Calculated properties

DFT (r2SCAN) gives MgBe₁₃ (No. 226) a maximum zone-center phonon frequency without the nonanalytic correction of 745 cm^-1, a frequency of the lowest-lying optical mode of 164 cm^-1 and a phonon ω_rms of 517 cm^-1. Meep, on r2SCAN+U gives Cr₂GeO₆ (No. 136) a wire grid polarizer contrast ratio at 248 nm of 28.6 dB and a WGP transmittance at 248 nm of 47 %. DFT (r2SCAN) predicts that Pd3Ag6Au2 (P-1) has a shear modulus of elasticity of 38 GPa and a Young modulus of 104 GPa. HSE06, of the electrons alone, at long wavelengths gives Dy₂(SeO₄)₃ (No. 60) a Δn of 0.014 and an index of refraction (n) of 1.558. hybrid DFT (HSE06) predicts that Cu₂CdSiSeS₃ (No. 8) has a calculated bandgap of 2.10 eV. Experiment gives Cu2GeS3 (Cc) a band gap of 1.65 eV (powder, 295 K, quantum-efficiency edge). r2SCANh predicts that monoclinic copper germanium sulphide (No. 9) has a calculated bandgap of 1.16 eV. BSE on r2SCAN predicts that C₂F₆ (R-116) (No. 12) has a linear dichroism at the C 1s absorption edge of 25.40 Mb and a BSE core-exciton binding energy of the first C K-edge peak of 6.9 eV. DFT (r2SCAN) gives the (221) surface of AgTe3 (Im-3m) a surface formation energy of 0.23 J/m2. DFT (r2SCAN) predicts that the (0001) face of KZn₂(BO₃)F₂ (No. 155) has a surface formation energy of 0.17 J/m2. hybrid DFT (HSE06) predicts that hexagonal dilithium peroxide (No. 194) (temperature: 300) has a HSE06 BTE lattice thermal conductivity κL in the best-conducting direction at 300 K of 5.25 W/mK, an average isotopically pure lattice thermal conductivity at 300 K (BTE, HSE06) of 5.02 W/mK, a HSE06-BTE ratio of four-phonon to total scattering for heat-conducting modes at T = 300 K of 22.6 %, a cutoff MFP giving half of the total lattice thermal conductivity at 300 K by the BTE with the HSE06 hybrid functional of 4.1 nm, a κL along a at 300 K (HSE06, BTE) of 5.25 W/mK and a b-axis lattice thermal conductivity at 300 K (HSE06, phonon BTE) of 5.25 W/mK. As measured, Mn5O8 (C2/m) has a volume of 10.42 Å³/atom (diffraction). PBEsol, at 300 K with vibrations gives Mn₅O₈ (No. 12) a mean atomic volume at T = 300 K from the PBEsol functional with lattice vibrations of 10.04 Å³ per atom. DFT-PBEsol gives TaNbCo (No. 69) a crystallographic density Dx of 12.22 g cm⁻³, an energy above the convex hull of competing phases of 0 meV atom⁻¹ and an electronic density of states at the Fermi level N(EF) of 0.79 per eV per atom. r2SCANh gives BaTaO₃ (No. 221) a magnetization M of 0.07 μB per atom. hybrid DFT (HSE06) gives Ag3Mg2SbO6 (R-3c) a calculated minimum vertical gap between the valence and conduction bands of 2.36 eV. r2SCAN's bands fitted to HSE06's (with spin-orbit coupling) predicts that CaIr₂P₂ (No. 154) (temperature: 600, bands: hse06, doping: 19) has a HSE06+SOC band gap of the bands used (negative for band overlap) of 0.60 eV. Boltzmann equation in r2SCAN predicts that BiCdO₃ (No. 146) has an off-diagonal fraction κOD/κL at 300 K (BTE, r2SCAN) of 13.90 %, a ratio of maximum to minimum directional lattice thermal conductivity at 300 K from the Boltzmann transport equation with the r2SCAN functional of 1.36, a lowest principal lattice thermal conductivity at 300 K from the phonon Boltzmann equation with r2SCAN force constants of 2.27 W/mK, a r2SCAN BTE mode-averaged phonon linewidth normalized by frequency at 300 K of 4.76 % and a Tr(κL)/3 at 300 K from DFT (r2SCAN) and the Boltzmann transport equation of 2.82 W/mK. r2SCAN+rVV10 predicts that the (112) surface of N (P42/mnm) has a surface formation energy of 0.05 J/m2. the bands' velocities (r2SCAN, with PBEsol's spin-orbit correction) gives PtTl₂ (No. 140) a r2SCAN plasma frequency of 4.49 eV. r2SCAN+rVV10 predicts that AgHgSbSe₂ (No. 11) has an E_form of -0.07 eV per atom. DFT (r2SCAN) predicts that AgCd₂InS₄ (No. 121) has a magnetization M of 0.00 μB per atom. DFT (r2SCAN) gives Ca2ZnSi (P21/m) a bulk modulus of 45 GPa. hybrid DFT (HSE06) gives Gd3GaO6 (Cmc21) a calculated bandgap of 5.26 eV. r2SCAN+rVV10 predicts that In2KrSe2 (R-3m) (no spin) has an E_form of -0.54 eV per atom. DFT (r2SCAN) gives huntite-type neodymium aluminium borate (remark: 4f levels left out) a calculated bandgap of 5.93 eV. DFT (r2SCAN) gives ThScSn (P63/mmc) an E_form of -0.59 eV per atom. DFT (r2SCAN) gives Lu6UO12 (R-3) a shear modulus of elasticity of 63 GPa and a Young modulus of 166 GPa. r2SCAN, from the optical spectrum gives BaPtGaSn₂ (No. 107) a free-carrier plasma energy of 3.88 eV. a learned potential, harmonic, on a structure that the potential relaxed and DFT didn't predicts that Ta3Cu2 (I4/mmm) has a frequency of the softest zone-centre optic mode with a machine-learning interatomic potential (negative when imaginary) of 99 cm^-1, a highest Γ-point phonon frequency without LO-TO splitting (machine-learning potential) of 203 cm^-1, a lowest vibrational wavenumber among modes that double the unit cell (machine-learned force field, negative when imaginary) of 46 cm^-1, a largest imaginary phonon frequency from a machine-learning potential (given as negative, 0 if none) of 0 cm^-1, a MLIP maximum phonon frequency of 216 cm^-1 and an average vibrational frequency calculated with a machine-learned force field of 146 cm^-1. DFT (r2SCAN) gives ScAlN₂ (No. 26) a bulk modulus of 159 GPa. r2SCAN+U gives MnVO4 (C2/c) an atomic volume of 12.2 Å³ per atom. r2SCAN+rVV10 predicts that anhydrite (CaSO4) (Cmcm) has a magnetization M of 0.00 μB per atom. Boltzmann equation in the hybrid HSE06 predicts that BaFeTeO₆ (No. 5) (temperature: 300) (remark: without scattering by spins) has an average κL at 300 K (HSE06, BTE) of 5.19 W/mK, a lowest directional lattice thermal conductivity at 300 K from the Boltzmann transport equation with HSE06 of 3.52 W/mK and a max/min LTC anisotropy at 300 K (DFT-HSE06 + BTE) of 1.78.